formula, symmetry, system, theory, result, experimental value
CoFeLa2O6, R-3, at a temperature of 300 K, r²SCAN+U, median free path (heat carriers) 5.8 nm; median speed (heat carriers) 2.7 km/s; median lifetime (heat carriers) 2.7 ps, -
KPPbS4, Pnma, -, r²SCAN+rVV10, volume 25.5 Å³ per atom, volume 26.24 Å³/atom (diffraction)
Ba4Nb2WO12, R3m, electrons, r²SCAN+SOC, "highest power factor over relaxation time (with a coefficient of at least 100 microvolt per K, 300 K) 4.6 ×10¹⁰ W/(m K² s)", -
GdFe4B, P6/mmm, -, r2SCAN meta-GGA, "rms displacement at 298 K (Gd, c) 0.072 Å; rms displacement at 298 K (Gd, perpendicular to c) 0.069 Å; rms displacement at 298 K (Fe, c) 0.064 Å; rms displacement at 298 K (Fe, perpendicular to c) 0.066 Å; rms displacement at 298 K (B, c) 0.069 Å; rms displacement at 298 K (B, perpendicular to c) 0.078 Å", -
GeNaNd3S7, P63, -, r2SCAN meta-GGA, rms displacement along one axis at 0 K (Na) 0.060 Å; rms displacement along one axis at 0 K (Nd) 0.036 Å; rms displacement along one axis at 0 K (Ge) 0.040 Å; rms displacement along one axis at 0 K (S) 0.051 Å, -
C54 TiSi2, Fddd, Ti 2p3/2 core level, HSE06 hybrid DFT, binding energy from the Fermi level 453.42 eV, -
Ti2ZnN, P63/mmc, -, r2SCAN meta-GGA, electron phonon coupling lambda 0.46; three lowest branches share of lambda 44 %; superconducting temperature 0.75 K; superconducting temperature anisotropic 2.4 K; superconducting temperature by McMillan's formula 0.97 K; superconducting temperature by Allen and Dynes formula 0.99 K, -
InIr2Nb2Sb, I-42d, -, r2SCAN meta-GGA, rms displacement along one axis at 0 K (Nb) 0.032 Å; rms displacement along one axis at 0 K (Ir) 0.027 Å; rms displacement along one axis at 0 K (In) 0.033 Å; rms displacement along one axis at 0 K (Sb) 0.031 Å, -